Within r2SCAN meta-GGA, ZrSbAs (P2/m, #10) is found to have an average volume per atom of 24.9 A^3/atom.
Within r2SCAN meta-GGA, RuNi5La4 (C2/m, #12) is found to have an average volume per atom of 19.3 A^3/atom.
Zr2CrAsSe4 (P3m1, #156) was studied in r2SCAN+rVV10, where its average volume per atom equals 23.5 A^3/atom.
Within optB86b-vdW, Ag3RuS8 (R-3) is found to have an average volume per atom of 18.2 A^3/atom.
BiCsO (P-3m1, #164) was studied in optB86b-vdW, where its average volume per atom equals 32.9 A^3/atom.
V5Mg3O8 (P4_2/mmc, #131) was studied in r2SCAN+U, where its average volume per atom equals 9.8 A^3/atom.
When GeSe (Pnma) is measured, the volume is 22.91 Å³/atom (diffraction). Within r2SCAN+rVV10, GeSe (R-3m, #166) is found to have an average volume per atom of 23.7 A^3/atom.
Within r2SCAN meta-GGA, Al5MnNb2 (P4/nmm, #129) (no spin) is found to have an average volume per atom of 15.4 A^3/atom.
Within r2SCAN+U+rVV10, SnMnZn2O6 (C2, #5) is found to have an average volume per atom of 11.2 A^3/atom.
SrRu2O4 (I41md) (no spin) was studied in r2SCAN meta-GGA, where its average volume per atom equals 13.8 A^3/atom.
MoCa3O5 (C2/c, #15) was studied in r2SCAN meta-GGA, where its average volume per atom equals 13.0 A^3/atom.
Within r2SCAN meta-GGA, Pd7Mn13Si (Imm2, #44) is found to have an average volume per atom of 14.6 A^3/atom.